Simulation summary

With r²SCAN, we obtain for KLi2In2As3 (space group P-4m2) (remark: without LO-TO splitting) a highest phonon wavenumber at q = 0 (without LO–TO splitting) of 408 cm^-1.
With r²SCAN, we obtain for γ′-Cu3Al (wavelength: 1240, thickness: 10) a lowest of the three principal plasma energies of 7.58 eV.
With r²SCAN, we obtain for Li6AlSn (space group P4/mmm) a transparency bandwidth above the lowest plasmon energy of 0.05 eV, a hyperbolic bandwidth of 0.00 eV, a C* of 49, a lightness L* of 69, a red–green coordinate a* of 47 and a CIE b* of 11.
Measurements on NdSe (Fm-3m) find a volume of 25.40 Å³/atom (diffraction). Calculations on rock-salt neodymium monoselenide with r2SCAN+rVV10 yield an average volume per atom of 26.4 A^3/atom.